SnHfO4 (100) surface (Cmmm, no. 65), d_slab = 6.8 Å | DFT-PBEsol | valence band maximum below the vacuum level: 7.73 eV
Ti2N2O (010) surface (Cmc2_1, no. 36), d_slab = 9.0 Å | DFT-PBEsol | mean nearest-neighbour (NN) spacing: 1.810 Å | geometric slab thickness excluding atomic radii: 8.723 Å | minimum nearest-neighbour distance: 1.750 Å
wurtzite InSb (P63mc), (10-10) surface, 8.0 Å film | DFT-PBEsol | calculated band gap Eg: 0.66 eV [measured: bulk InSb (F-43m): band gap 0.16 eV]
Sb4Se3Te3 (P-1), P substituting for Se (6-fold site), 1 in 9 | PBE+D3(BJ) | unit cell dimension a: 4.108 Å | unit-cell parameter b: 7.073 Å | c lattice constant: 10.01 Å | average distance from the dopant site to its 6 nearest neighbors: 2.879 Å | relative change in volume per atom: -1.898 %
ordered PbS0.8Se0.2 (I4/mmm, no. 139) | PET-OMAD-S (machine-learned potential) | shear modulus (VRH average): 24.45 GPa | aggregate Young's modulus Y (VRH): 63.51 GPa | elastic tensor component C11: 85.16 GPa | elastic tensor component C12: 61.08 GPa | elastic tensor component C13: 11.66 GPa | elastic tensor component C33: 134.0 GPa
MgCdS2 (P3m1), (11-20) surface, 6.0 Å film | DFT (LDA) | mean nearest-neighbour (NN) spacing: 2.394 Å | geometric slab thickness excluding atomic radii: 4.362 Å | minimum nearest-neighbour distance: 2.353 Å
chalcopyrite silver gallium selenide (110) surface, d_slab = 6.4 Å | PET-MAD-S 1.6 (machine-learned potential) | surface formation energy: 0.37 J m-2
Mg4Cd2P2I5Cl (I4/mmm) | DFT-PBE | D_calc: 4.479 g cm⁻³ | mean nearest-neighbour (NN) spacing: 2.866 Å | unit cell dimension a: 8.191 Å | c lattice constant: 11.65 Å | mean nearest-neighbour (NN) distance of chlorine for a coordination number of 4: 2.791 Å | mean nearest-neighbour (NN) distance of iodine for a coordination number of 4: 2.924 Å
rock salt hafnium nitride | PET-OMAD-S (machine-learned potential) | incompressibility: 264 GPa [measured: bulk modulus 306 GPa (rock salt)]
CSi3 (Cm) | DFT-r2SCAN | volume: 15.1 Å^3/atom
ordered AlP0.8As0.2 (Imm2, no. 44) | PBE+D3(BJ) (remark: doubtful) | electron effective mass m*: 0.32 m_e
vacancy-ordered double perovskite rubidium hexachlorotitanate (111) surface (Fm-3m, no. 225), d_slab = 5.7 Å | DFT-PBEsol | surface formation energy: 0.07 J m-2
MgTiO3, (0001) film, about 9 Å thick, with Sr for the outermost Mg | HSE03 | calculated band gap Eg: 3.15 eV
Sb2SeTe2 (R3m, no. 160), 2D form, number of layers: 1 | HSE06@PBE (remark: doubtful) | valence band maximum below the vacuum level: 4.99 eV
B2 CoGa (Pm-3m) | DFT-PBE | unit cell dimension a: 2.882 Å | D_calc: 8.929 g cm⁻³ | mean nearest-neighbour (NN) spacing: 2.496 Å | mean nearest-neighbour (NN) distance of gallium for a coordination number of 8: 2.496 Å [measured: a = 2.875 Å (B2)]
α-quartz germanium dioxide (0001) surface, d_slab = 7.7 Å | PBE+D3(BJ) | CBM depth below vacuum: 5.60 eV
clinocervantite (antimony tetroxide) | DFT-PBEsol | formation energy per atom: -1.49 eV/atom [measured: Sb2O4 (orthorhombic, Pna21): formation enthalpy -214 kcal/mol (298 K)]
Hf5C2N3 (100) surface (R-3m, no. 166), d_slab = 5.6 Å | DFT-PBE | surface formation energy: 3.44 J m-2
TiSi (titanium monosilicide) (Cmmm, no. 65), (010) surface plane, d_slab = 8.3 Å | PW91 | E_vac − EF: 3.61 eV
Ti2ZrS6 (P-3m1, no. 164), neutral vacancy on the S sublattice (V_S) (site 1 of 3), supercell size: 36 atoms, reference: pure elements | optB88-vdW (remark: doubtful: it includes the strain energy of another functional's geometry) | E_f: 3.64 eV
BaSrTa2N2O4 (I-42m) | MACE-MPA-0 (machine-learned potential) | highest phonon frequency at q = 0 for the cell used in the calculation: 858.2 cm-1
NbW2ReS8 (Pmm2) | r²SCAN+D3(BJ) | unit cell dimension a: 3.236 Å | unit-cell parameter b: 11.99 Å | c lattice constant: 5.554 Å | D_calc: 6.960 g cm⁻³ | mean nearest-neighbour (NN) spacing: 2.401 Å | mean nearest-neighbour (NN) distance of tungsten for a coordination number of 6: 2.411 Å
NaH (sodium hydride) (I4/mmm, no. 139), neutral O interstitial (O_i), +1% biaxial (001) strain, 32-atom supercell, H-rich conditions | DFT-PBE | E_f: -3.40 eV
La2C3 (lanthanum sesquicarbide) (I-43d, no. 220), neutral vacancy on the C sublattice (V_C), supercell size: 40 atoms, chemical potential limit: La-rich | PBE+D4 (remark: doubtful: it includes the strain energy of another functional's geometry) | E_f: 0.54 eV